compound; symmetry; case; method; remark; result; lab value
KAlMo2O8; P-3m1; at 4.5 GPa; PBEsol; without LO-TO splitting; top optical phonon 1032 cm⁻¹; KAlMo2O8 (P-3m1) at ambient pressure: highest zone-centre phonon 1003 cm⁻¹ (powder, 295 K, Raman spectroscopy)
orthorhombic Pb8S2Se3Te3; Pmm2; under uniaxial strain of -1% in the [001] direction; LDA; -; volume 28.4 Å³ per atom; -
monoclinic Al12As9SbP2; Pm; (010) plane strained biaxially by +2.4%, remaining dimensions unchanged; PBEsol; doubtful; mean electron mass 0.13 electron masses; -
PdBr2; -; 2D form; r2SCAN; -; density of states within about 0.2 eV of the Fermi level 2.232 states/eV per atom; -
orthorhombic perovskite BaPbO3; -; under uniaxial strain of +0.5% in the [100] direction; PBEsol; -; calculated band gap 0.26 eV; -
trigonal WZrS3Se; P3m1; under 2 GPa pressure; MS2; -; density of states within about 0.2 eV of the Fermi level 0.268 states/eV per atom; -
cubic Ba2ZrSnO6; Fm-3m; -; HSE06@PBE; -; calculated smallest direct gap 6.119 eV; BaZr0.5Sn0.5O3 (alloy, Pm-3m): band gap 4.2 eV (UV-vis diffuse reflectance at room temperature)
FeAg; P4/mmm; -; rSCAN; -; net moment 1.51 μB per atom; -
rhombohedral In3GaAs2Sb2; R3m; under uniaxial strain of -0.5% in the [11-20] direction; vdW-DF-cx; -; "energy relative to the unstrained cell 0.106 meV/atom; uniaxial stress, positive in tension -0.268 GPa"; -
galena (PbS); -; -; rSCAN; without LO-TO splitting; top optical phonon 44 cm⁻¹; highest zone-centre phonon 65 cm⁻¹ (at 300 K)
monoclinic TiNbVN3; C2/m; -; PBE; -; calculated band gap 0.00 eV; -
rhombohedral ZrMoCN; R3m; -; PBE; -; "density of states within about 0.2 eV of the Fermi level 0.391 states/eV per atom; mean Fermi velocity 4.826 10⁵ m/s"; -
w-BN; P63mc; -; non-SCC DFTB (tight binding); -; calculated band gap 8.85 eV; BN (hexagonal, P63/mmc): band gap 5.8 eV (direct)
C15 TaV2; -; -; r²SCAN+D3(BJ)+SOC; -; density of states within about 0.2 eV of the Fermi level 1.285 states/eV per atom; -
antiperovskite Mn3PdN; Pm-3m; -; SevenNet-0 (machine-learned potential); not the ground state; bulk modulus 87 GPa; -
monoclinic W2MoSi6; C2/m; -1% isotropic strain within the (010) plane; MACE-MPA-0 (machine-learned potential); -; lowest optical phonon at the zone centre (negative if imaginary) 120.1 cm⁻¹; -
Ge7C; Amm2; -; PBEsol; without LO-TO splitting; top optical phonon 541 cm⁻¹; -
tetragonal ordered Mg0.5Zn0.5O; P4/mmm; (001) plane strained biaxially by +3%, remaining dimensions unchanged; LDA+U; -; calculated band gap 1.80 eV; Mg0.5Zn0.5O (alloy): band gap 4.5 eV (film, metastable solid solution)
hexagonal MoReS4; P-6m2; under 2 GPa pressure; PBE+D3(BJ); -; "lattice constant a 3.114 Å; lattice constant c 11.72 Å; density 6.926 g/cm³; mean distance to the nearest neighbour 2.392 Å; shortest distance from Mo to its first shell of neighbours 2.392 Å; longest distance from Mo to its first shell of neighbours 2.392 Å"; -
rhombohedral AlBNAs; R3m; -1.5% isotropic strain within the (10-10) plane; r2SCAN; -; calculated smallest direct gap 1.039 eV; -
high quartz (SiO2); -; under uniaxial strain of -1.2% in the [1-100] direction; HSE06@PBE; -; calculated band gap 7.39 eV; unstrained SiO2 (phase not stated): band gap 9.0 eV (300 K)
tetragonal HfVO4; I-4m2; at the lattice parameters of TiVO4; r2SCAN; -; net moment 0.17 μB per atom; -
orthorhombic W3ZrSe8; Pmm2; under uniaxial strain of -0.5% in the [001] direction; PBEsol; -; density of states within about 0.4 eV of the Fermi level 0.327 states/eV per atom; -
orthorhombic Ca2Ni3Si2; Pmma; -; PBE; -; net moment 0.00 μB per atom; -
LiPbGe; P63/mmc; -; PBEsol; without LO-TO splitting; top optical phonon 291 cm⁻¹; -
InAlO3; P63/mmc; +1% biaxial strain in the (0001) plane, other dimensions held; rSCAN; -; calculated band gap 2.83 eV; -
orthorhombic Sr2Ca2As2O; Cmm2; (100) plane strained biaxially by +2%, remaining dimensions unchanged; PBEsol; -; mean electron mass 0.28 electron masses; -
GeSiO4; P21/c; +1% uniaxial strain along [010], other dimensions held; PET-OMAD-S (machine-learned potential); -; "energy relative to the unstrained cell 0.962 meV/atom; uniaxial stress, positive in tension 3.501 GPa"; -
orthorhombic Ni2InSb; Pmm2; under 4 GPa pressure; PBEsol; -; "density of states within about 0.2 eV of the Fermi level 0.398 states/eV per atom; mean Fermi velocity 5.281 10⁵ m/s"; -
trigonal BeZnSeTe; P3m1; -; PET-OMat-S (machine-learned potential); -; energy of formation -0.56 eV per atom; -
HfWO4; I-4m2; -; PET-OMat-S (machine-learned potential); doubtful: it relaxed to a cell whose proportions differ from the given one's by over 8%; volume 14.0 Å³ per atom; -
monoclinic FeCl2; C2/m; at the lattice parameters of MnCl2; PBE; -; largest spin moment on one atom 3.393 μB; unstrained FeCl2 (CdCl2 type, R-3m): ordered moment 4.5 μB (for Fe, extrapolated to 0 K)